Calculated properties

Ga₃InP₃Sb (space group #38)
functional: HSE06
remark: without LO-TO splitting
top zone-centre optical mode: 353 cm⁻¹

vanadium tantalum phosphide (VTaP₂) (space group #44), with the lattice vectors of VMoP₂
functional: r²SCAN+D3(BJ)-ATM
density of electronic states g(E) within roughly 0.2 eV on either side of the Fermi level: 0.194 states/eV per atom
mean magnitude of the group velocity on the Fermi surface: 2.860 10⁵ m/s
intraband plasma frequency ωp (isotropic average): 1.749 eV
direction-averaged ρλ: 73.33 10⁻¹⁶ Ω m²

SrCaNI (space group #166)
functional: PET-OMAD-S+D3(BJ) (machine-learned potential)
G_Hill: 36.12 GPa
Young's modulus E in the Hill approximation: 89.06 GPa
elastic modulus C11: 109.4 GPa
elastic modulus C12: 34.11 GPa
elastic modulus C13: 28.43 GPa
elastic modulus C33: 100.3 GPa

Rb₂NaAgTiS₄ (space group #21)
functional: PBEsol
lowest ω_opt(Γ) (< 0 if imaginary): 13.04 cm⁻¹
average high-frequency dielectric constant: 4.174
directionally averaged long-wavelength refractive index: 2.043

zirconium germanide (ZrGe) (space group #11)
functional: r²SCAN
a: 3.826 angstrom
unit cell dimension b: 3.871 angstrom
cell length c: 5.416 angstrom
crystal density: 7.249 g/cm^3
⟨dNN⟩: 2.684 angstrom
avg. distance from Zr to its 7 NNs: 2.839 angstrom

SrMg₂In intermetallic (space group #216)
functional: vdW-DF3-opt2
atomic volume: 26.8 Å³/atom

Sr₂SSe (space group #166)
functional: r²SCAN
atomic volume: 29.3 Å³/atom

AlSiSe (space group #166)
functional: rVV10
electron band mass: 0.57 m_0

cesium lead chloride (CsPbCl₃) (space group #63)
functional: HSE06
computed E_gap: 4.15 eV

HfTiSe₂Te₂ (space group #164), under uniaxial strain of +1.5% in the [11-20] direction, other dimensions fixed
functional: r²SCAN+D3(BJ)
density of electronic states g(E) within roughly 0.2 eV on either side of the Fermi level: 0.407 states/eV per atom
strain energy Es: 1.805 meV/atom
σ (uniaxial, tension positive): 1.477 GPa

potassium zinc aluminum oxide (KZn₂AlO₄) (space group #121)
functional: PBEsol
G_Hill: 42.32 GPa
Young's modulus E in the Hill approximation: 112.2 GPa
elastic modulus C11: 212.1 GPa
elastic modulus C12: 107.4 GPa
elastic modulus C13: 93.35 GPa

tetragonal YNbO4 (space group I41/a), +0.8% biaxial strain in the (001) plane
functional: r²SCAN-L
atomic volume: 12.5 Å³/atom
expt.: unstrained YNbO4 (C2/c): volume = 12.36 Å³/atom (diffraction)

B₄P₂AsSb (space group #160)
functional: PET-MAD-S 1.6 (machine-learned potential)
lowest ω_opt(Γ) (< 0 if imaginary): 95.32 cm⁻¹

titanium aluminum carbide (Ti₅AlC₂) (space group #187)
functional: PET-OMAD-S (machine-learned potential)
E_f: -0.62 eV per atom

AgHg₂ScSe₃S (space group #8)
functional: LDA
computed E_gap: 0.78 eV

In₂AlBN₄ (space group #82), under uniaxial strain of +2% in the [110] direction
functional: rev-vdW-DF2
computed E_gap: 1.38 eV

rhombohedral Al₄C₃, under +2.25% shear between [1-100] and [0001]
functional: HSE06
computed direct band gap: 2.915 eV

Mo₈FeW intermetallic (space group #2)
functional: r²SCAN
remark: not the ground state
crystal density: 10.88 g/cm^3
⟨dNN⟩: 2.684 angstrom
a: 5.187 angstrom
unit cell dimension b: 5.187 angstrom
cell length c: 6.279 angstrom
average Fe-site bond length (8 nearest neighbors): 2.718 angstrom

Sc₈Si₅C (space group #82)
functional: r²SCAN+D3(BJ)
atomic volume: 18.3 Å³/atom

Co₃Cu intermetallic (space group #139)
functional: TM
net magnetization: 1.33 μB per atom

wurtzite CdSe (space group P63mc), at 6 GPa
functional: PBEsol
atomic volume: 25.8 Å³/atom
expt.: CdSe (P63mc) at ambient pressure: volume = 28.05 Å³/atom (diffraction)

barium strontium magnesium sulfide (Ba₃SrMg₂S₆) (space group #8)
functional: r²SCAN
crystal density: 3.729 g/cm^3
⟨dNN⟩: 2.808 angstrom
a: 21.77 angstrom
unit cell dimension b: 4.085 angstrom
cell length c: 7.827 angstrom
conventional unit cell angle β: 108.7 degrees

Si₄C₃Ge (space group #215), under 16 GPa pressure
functional: r²SCAN
density of electronic states g(E) within roughly 0.2 eV on either side of the Fermi level: 0.132 states/eV per atom

sodium yttrium lutetium fluoride (NaYLuF₇) (space group #38)
functional: HSE12
computed direct band gap: 8.709 eV

antiperovskite Sr₃PbO (space group #221)
functional: HSE06
E_f: -1.53 eV per atom

Pt3CuAl2 (space group P4/mmm), on the lattice of Rh3CuAl2
functional: r²SCAN
⟨dNN⟩: 2.546 angstrom
mean first-shell distance at the Pt site: 2.646 angstrom

lanthanum gold zinc silicide (LaAu₂ZnSi) (space group #119)
functional: HSE06
remark: doubtful: it includes the strain energy of another functional's geometry
E_f: -0.61 eV per atom

ZrAgCu4 (space group F-43m)
functional: PBEsol
density of electronic states g(E) within roughly 0.2 eV on either side of the Fermi level: 0.558 states/eV per atom
intraband plasma frequency ωp (isotropic average): 4.065 eV
direction-averaged ρλ: 10.98 10⁻¹⁶ Ω m²

TaMo₅ intermetallic (space group #65)
functional: r²SCAN+SOC
atomic volume: 16.0 Å³/atom

hafnium titanium vanadium nitride (HfTiVN₃) (space group #156), (0001) biaxial strain, ε = +1.6%
functional: PET-OMat-S (machine-learned potential)
atomic volume: 10.3 Å³/atom

PdAs2 (space group Pnnm)
functional: PBEsol
density of electronic states g(E) within roughly 0.2 eV on either side of the Fermi level: 0.320 states/eV per atom
G_Hill: 46.74 GPa
Young's modulus E in the Hill approximation: 124.5 GPa
intraband plasma frequency ωp (isotropic average): 3.570 eV
direction-averaged ρλ: 23.42 10⁻¹⁶ Ω m²
VRH Poisson's ratio: 0.332

Cu₃AsSe₃S (space group #160), under 1 GPa pressure
functional: r²SCAN
density of electronic states g(E) within roughly 0.2 eV on either side of the Fermi level: 0.338 states/eV per atom